MACE-MPA-0 (machine-learned potential) gives NaLaHf2O6 (I-42m) a ΔE_f of -3.4 eV atom⁻¹.

GGA-PBEsol gives a (001) slab of C54 TiSi2 (6.4 Å film) a vacuum work function of 3.9 eV. As measured, TiSi2 (Fddd) has a work function of 3.95 eV.

GGA-PBEsol gives H_{i}^0 in rhombohedral TiWMoC2 (No. 160) (35-atom cell) a density of states N(E) averaged over approximately E_F ± 0.4 eV of 0.549 states/eV per atom.

LDA gives the (10-10) surface of Cd3MgZn2O6 (P31m) (10.1 Å film) an EA of 4.9 eV.

PET-OMat-S (machine-learned potential) predicts that trigonal Cd4Hg2Se5S (No. 156) has a VRH shear modulus G of 15.34 GPa, an isotropic Young's modulus in the Voigt–Reuss–Hill (VRH) scheme of 41.28 GPa, an elastic stiffness c11 of 70.05 GPa, an elastic stiffness c12 of 34.19 GPa, an elastic stiffness c13 of 29.44 GPa and an elastic stiffness c33 of 74.12 GPa.

revPBE gives monoclinic In3GaAl2As2Sb4 (No. 8) (remark: doubtful: it includes the strain energy of another functional's geometry) a Ga2AlAsSb2–In2AlAsSb2 mixing energy (Cm endmembers as reference) of 0.430 meV per atom.

GGA-PBE gives a (100) slab of monoclinic Hf2GeSi3 (No. 5) (4.4 Å film) (remark: doubtful: it includes the strain energy of another functional's geometry) an E_surf of 1.4 J m-2.

GGA-PBEsol predicts that a neutral V vacancy (site 1 of 2) in YInV2O8 (I-4) (24-atom cell) has a net spin magnetisation per cell of 4.999 μB and a maximum site-projected spin moment of 0.724 μB.

r²SCAN predicts that tetragonal YSc2InN4 (No. 139) has a calculated largest energy gap near the Fermi level of 1.042 eV and a calculated electronic gap between occupied and empty levels of 1.042 eV.

rSCAN gives Hf2CH (R-3m) a density of states N(E) averaged over approximately E_F ± 0.4 eV of 0.436 states/eV per atom.

LDA predicts that a (010) slab of orthorhombic GeSi4C (No. 44) (5.4 Å film) has a density of states N(E) averaged over approximately E_F ± 0.2 eV of 0.452 states/eV per atom.

r²SCAN gives a (010) slab of monoclinic HfZrO4 (No. 11) (7.2 Å film) an EA of 2.2 eV.

HSE06@PBE gives h-BN-type MgO a calculated direct gap E_g,dir of 4.867 eV. As measured, MgO (Fm-3m) has a band gap of 7.8 eV.

PET-MAD-S 1.6 (machine-learned potential) predicts that a (11-20) slab of hexagonal Sc2In (No. 194) (5.1 Å film) has an E_surf of 1.2 J m-2.

GGA-PBE predicts that a (0001) slab of alpha-Zr (10.3 Å film) has a vacuum work function of 4.2 eV. In experiments on Zr (P63/mmc), the work function is 4.21 eV (polycrystal, thermionic).

GGA-PBEsol predicts that monoclinic MgCd2Zn3O6 (No. 8) has a ΔE_f of -1.5 eV atom⁻¹.

GGA-PBEsol predicts that a (100) slab of tetragonal ScIn3Te4 (No. 121) (8.3 Å film) has a calculated direct gap E_g,dir of 0.750 eV.

rSCAN gives Ga_{Al} in tetragonal NiCuAl2 (No. 123) (25% Ga) a density of states N(E) averaged over approximately E_F ± 0.4 eV of 0.226 states/eV per atom.

GGA-PBEsol gives In_{Ge} in monoclinic WGeSi (No. 12) (1 in 12) a density of states N(E) averaged over approximately E_F ± 0.4 eV of 0.223 states/eV per atom.

PBE0 gives trigonal Li3Cl2Br (No. 156) a calculated largest energy gap near the Fermi level of 6.957 eV and a calculated electronic gap between occupied and empty levels of 6.957 eV.

GGA-PBEsol gives the (010) surface of YScN2 (C2/m) (6.6 Å film) a calculated direct gap E_g,dir of 1.055 eV.

GGA-PBEsol predicts that a (11-20) slab of hexagonal TiW2CN2 (No. 187) (8.6 Å film) has an avg. NN distance r_NN of 2.082 Å, a vertical distance between the film's topmost and bottommost nuclei of 7.001 Å and a shortest interatomic distance of 1.961 Å.

GGA-PBE gives a (110) slab of cubic HfSiO4 (No. 216) (8.7 Å film) an ionization potential of 5.9 eV.

MACE-MPA-0 (machine-learned potential) gives NaLiCO3 (C2/m) (remark: doubtful: the cell and its end members may not have kept one structure) a Na2CO3–Li2CO3 mixing energy (C2/m endmembers as reference) of 49.60 meV per atom.